At the r²SCAN level, CaSrSn2O6 [P4/mmm] shows an average volume per atom of 13.2 Å³ per atom. According to r²SCAN, InCu3O2 [R-3m] (at 10 GPa) (remark: without LO-TO splitting) has a highest optical phonon frequency at Γ of 620 1/cm. According to GGA-PBEsol, hcp Hf has a lowest zone-centre optic mode frequency (negative when imaginary) of 79.24 1/cm. At the optB88-vdW level, BiF5 [P63/mmc] shows a conduction-band effective mass of 0.48 m_0. According to TPSS, TiW3Si5 [Cm] (remark: doubtful: it includes the strain energy of another functional's geometry) has a formation enthalpy of -0.33 eV/atom. At the r²SCAN level, MnSiN2 [Pna21] (FM state) shows a net magnetization of 1.25 Bohr magnetons per atom. At the GGA-PBE level, HfTe2 [P-3m1] (remark: doubtful) shows an average band velocity magnitude at EF of 5.100 10⁵ m/s. According to GGA-PBE, HfTa3N4 [R-3m] (at 2 GPa) has an a-axis length of 3.141 Å, a cell length c of 30.64 Å, a mass density of 14.79 g/cm3, an average nearest-neighbour interatomic distance of 2.211 Å and a mean Hf-site bond distance (CN = 6) of 2.243 Å. According to rev-vdW-DF2, WMo3Se8 [Pmm2] has a computed minimum direct band gap of 1.090 eV. In the lab, unstrained W0.5Mo0.5S2 (alloy, P63/mmc) shows a band gap of 1.4 eV (photoluminescence at ambient conditions). At the GW (G₀W₀@PBE) level, ordered W0.5Mo0.5S2 [P-6m2] (under biaxial strain of +2% in the (0001) plane, other dimensions fixed) shows a computed E_gap of 1.08 eV. According to PBE+D3(BJ), ZrPCl [P3m1] ((0001) biaxial strain, ε = +2.4%) has a lowest zone-centre optic mode frequency (negative when imaginary) of 129.0 1/cm. According to optB86b-vdW, Nb2CN [P4/mmm] has a DOS within ~0.4 eV of EF of 0.436 states/eV per atom.